rh-indium sesquioxide was studied in PBE0, where its calculated widest gap in the density of states around E$_F$ equals 3.421 eV and its calculated energy of the lowest unoccupied state relative to the highest occupied state equals 3.421 eV. Experimentally, it has a band gap of 3.0 eV (corundum type, approximate).
A Ge substitutional on In in 2H-indium monoselenide [P6$_3$/mmc] (-4.5% (0001) epitaxial strain, dopant fraction 1/16) was studied in PBE+D3(BJ) (remark: doubtful: the moment doesn't fit the electron count, so bands are partly filled on this k-mesh), where its calculated widest gap in the density of states around E$_F$ equals 0.437 eV and its calculated energy of the lowest unoccupied state relative to the highest occupied state equals 0.000 eV. As measured, undoped InSe (P63/mmc) has a band gap of 1.34 eV (single crystal, 17 K, optical absorption edge).